{"compound": "monoclinic InGa2AlSe6", "space_group": "Cm", "method": "DFT (PBEsol)", "average distance from the Se site to its first coordination shell [Å]": 2.518}
{"compound": "LiMg7", "space_group": "P-6m2", "system": "-0.5% biaxial strain in the (0001) plane", "method": "AM05", "N(E) within ~0.2 eV of E_F [states/eV per atom]": 0.387, "E_strain [meV atom⁻¹]": 0.348, "mean biaxial stress (tension positive) [GPa]": -0.439}
{"compound": "PtNiSi", "space_group": "Amm2", "method": "RPBE", "average volume per atom [Å³ per atom]": 13.6}
{"compound": "orthorhombic Ta2WGe6", "space_group": "C222", "method": "DFT (PBE)", "N(E) within ~0.2 eV of E_F [states/eV per atom]": 0.305}
{"compound": "tetragonal MgTiO3", "space_group": "P4mm", "method": "DFT (PBEsol)", "remark": "doubtful: it includes the strain energy of another functional's geometry", "ΔH_f [eV per atom]": -2.77, "experiment": "MgTiO3 (R-3): formation enthalpy = -1570 kJ/mol (298 K, Kubaschewski's thermochemical tables)"}
{"compound": "trigonal MnPt2Pd9", "space_group": "P-3m1", "method": "DFT (r2SCAN)", "computed bandgap [eV]": 0.00}
{"compound": "tetragonal Zr2Al", "space_group": "I4/mcm", "system": "(001) in-plane biaxial strain of -0.8%", "method": "DFT (PBEsol)", "unit-cell parameter a [Å]": 6.731, "unit cell dimension c [Å]": 5.375, "calculated density [g cm⁻³]": 5.712, "mean distance to the closest neighbouring atom [Å]": 2.812, "minimum first-shell distance around Zr [Å]": 2.875, "longest Zr–X distance (X = first-shell neighbor) [Å]": 3.620, "experiment": "unstrained Zr2Al (I4/mcm): a = 6.854, c = 5.501 Å (powder, X-ray diffraction); unstrained Zr2Al (phase not stated): density = 5.654 g/cm³ (X-ray density)"}
{"compound": "orthorhombic ordered Hf0.25Ti0.75O2", "space_group": "C222", "system": "uniaxial [100] strain of +2.25%", "method": "DFT (PBEsol)", "longest Ti–X distance (X = first-shell neighbor) [Å]": 2.039, "mean transverse normal strain [%]": -0.940}
{"compound": "Hf2TiO6", "space_group": "P-3m1", "method": "DFT (PBEsol)", "average volume per atom [Å³ per atom]": 10.2}
{"compound": "monoclinic GeSiN2O", "space_group": "P21", "system": "ε_biax = +2.25% in the (100) plane, all other strains zero", "method": "DFT (PBEsol)", "remark": "doubtful: it includes the strain energy of another functional's geometry", "E_strain [meV atom⁻¹]": 14.06}
{"compound": "rhombohedral PbBi2S2Te2", "space_group": "R-3m", "method": "DFT-LDA", "Hill-averaged shear modulus G_H [GPa]": 27.38, "E_Hill [GPa]": 68.98, "elastic constant C11 [GPa]": 95.19, "elastic constant C12 [GPa]": 26.46, "elastic constant C13 [GPa]": 34.04, "elastic constant C33 [GPa]": 58.97}
{"compound": "trigonal In2GaP3", "space_group": "P3m1", "method": "DFT (r2SCAN)", "computed bandgap [eV]": 1.03}